Simulation summary

At the HSE level, RbPbTbCl6 (P-31c) (remark: 4f levels left out) shows a calculated smallest direct band-gap energy E_g,dir of 5.75 eV.
According to HSE, monoclinic SnSbS2Br (P21/m, no. 11) has a calculated smallest direct band-gap energy E_g,dir of 2.05 eV, a calculated fundamental gap including spin–orbit effects of 1.65 eV and a calculated E_g^dir (with SOC) of 2.00 eV.
According to HSE, orthorhombic Tl3ThF7 (Cmcm, no. 63) has a calculated smallest direct band-gap energy E_g,dir of 4.08 eV, a calculated fundamental gap including spin–orbit effects of 3.90 eV and a calculated E_g^dir (with SOC) of 3.90 eV.
According to HSE, triclinic La11V4O26 (P-1, no. 2) has a calculated smallest direct band-gap energy E_g,dir of 0.17 eV.
According to HSE, tetragonal Ba2Ca2BiSbSe (I4mm, no. 107) has a calculated smallest direct band-gap energy E_g,dir of 1.01 eV, a calculated fundamental gap including spin–orbit effects of 0.56 eV and a calculated E_g^dir (with SOC) of 0.56 eV.
According to HSE, orthorhombic RuOF2 (Pca21, no. 29) has a calculated smallest direct band-gap energy E_g,dir of 2.32 eV.
At the HSE level, cubic Y2(CO3)3 (I213, no. 199) shows a calculated smallest direct band-gap energy E_g,dir of 7.79 eV and a calculated fundamental gap including spin–orbit effects of 7.72 eV.
According to HSE, monoclinic SrV2(PO4)2·2H2O (C2/m, no. 12) has a calculated smallest direct band-gap energy E_g,dir of 4.20 eV.
According to HSE, monoclinic CoP2 (P21/c, no. 14) has a calculated smallest direct band-gap energy E_g,dir of 0.77 eV and a calculated fundamental gap including spin–orbit effects of 0.77 eV. As measured, it has a band gap of 0.34 eV (powder, temperature dependence of resistivity).
At the HSE level, K2Pt(IO3)6 (R-3) shows a calculated smallest direct band-gap energy E_g,dir of 4.08 eV, a calculated fundamental gap including spin–orbit effects of 3.93 eV and a calculated E_g^dir (with SOC) of 4.04 eV.
At the HSE level, monoclinic Li4SnGeO6 (C2, no. 5) shows a calculated smallest direct band-gap energy E_g,dir of 5.78 eV, a calculated fundamental gap including spin–orbit effects of 5.59 eV and a calculated E_g^dir (with SOC) of 5.78 eV.
At the r2SCAN+rVV10 level, orthorhombic RbAg2PSe4 (I222, no. 23) shows a calculated smallest direct band-gap energy E_g,dir of 0.70 eV.
According to HSE, Tl3Y3NpSe8 (R-3m) has a calculated smallest direct band-gap energy E_g,dir of 1.48 eV.
According to HSE, rhombohedral MnFe2Sb2(PO4)6 (R-3, no. 148) has a calculated smallest direct band-gap energy E_g,dir of 4.05 eV and a calculated fundamental gap including spin–orbit effects of 3.97 eV.
According to HSE, Cs3PuNb2O8 (P-3m1) has a calculated smallest direct band-gap energy E_g,dir of 3.52 eV.
At the HSE level, monoclinic AuAlS2 (Cc, no. 9) shows a calculated smallest direct band-gap energy E_g,dir of 3.00 eV, a calculated fundamental gap including spin–orbit effects of 1.93 eV and a calculated E_g^dir (with SOC) of 2.77 eV.
According to HSE, triclinic CaCuF6 (P-1, no. 2) has a calculated smallest direct band-gap energy E_g,dir of 2.15 eV.
According to HSE, rhombohedral Li6AmO6 (R-3m, no. 166) has a calculated smallest direct band-gap energy E_g,dir of 2.50 eV.
According to HSE, orthorhombic Li2InAlF6 (Imm2, no. 44) has a calculated smallest direct band-gap energy E_g,dir of 5.36 eV and a calculated fundamental gap including spin–orbit effects of 5.04 eV.
According to HSE, tetragonal Ba2Zn3Sb2O2 (I4/mmm, no. 139) has a calculated smallest direct band-gap energy E_g,dir of 0.37 eV, a calculated fundamental gap including spin–orbit effects of 0.05 eV and a calculated E_g^dir (with SOC) of 0.12 eV.
At the HSE level, weberite-type Na2MgFeF7 shows a calculated smallest direct band-gap energy E_g,dir of 5.39 eV.
According to HSE, C13H12O2S2 (P-1) has a calculated smallest direct band-gap energy E_g,dir of 4.39 eV and a calculated fundamental gap including spin–orbit effects of 4.34 eV.
At the HSE level, monoclinic ZrSnSe3 (C2/m, no. 12) shows a calculated smallest direct band-gap energy E_g,dir of 1.18 eV, a calculated fundamental gap including spin–orbit effects of 1.09 eV and a calculated E_g^dir (with SOC) of 1.15 eV. In experiments on ZrSnSe3 (orthorhombic needle-like phase, Pnma), the band gap is 1.0 eV (single crystal, 300 K, spectroscopic ellipsometry).
At the HSE level, trigonal Ni3P2Se8 (P-3m1, no. 164) shows a calculated smallest direct band-gap energy E_g,dir of 1.43 eV and a calculated fundamental gap including spin–orbit effects of 1.34 eV.
At the HSE level, monoclinic Sr5InS6 (C2/m, no. 12) shows a calculated smallest direct band-gap energy E_g,dir of 0.82 eV.
At the HSE level, monoclinic BaScSe3 (C2/m, no. 12) shows a calculated smallest direct band-gap energy E_g,dir of 2.63 eV and a calculated fundamental gap including spin–orbit effects of 2.26 eV.
At the GW (G0W0@r2SCAN) level, YWO4 (Cmmm) shows a calculated smallest direct band-gap energy E_g,dir of 2.45 eV, a renormalisation factor Z at the valence-band maximum of 0.77 and a quasiparticle weight at the conduction band minimum of 0.78.
At the HSE level, rhombohedral BaNpCl6 (R-3, no. 148) shows a calculated smallest direct band-gap energy E_g,dir of 3.69 eV.
At the HSE level, monoclinic MnScBr6 (C2/m, no. 12) shows a calculated smallest direct band-gap energy E_g,dir of 0.88 eV.
According to HSE, alpha-NaFeO2 (R-3m, no. 166) has a calculated smallest direct band-gap energy E_g,dir of 3.04 eV.
At the HSE level, triclinic GaV2O5 (P-1, no. 2) shows a calculated smallest direct band-gap energy E_g,dir of 1.05 eV.
At the HSE level, monoclinic K3Cd2OsO6 (C2/m, no. 12) shows a calculated smallest direct band-gap energy E_g,dir of 2.45 eV.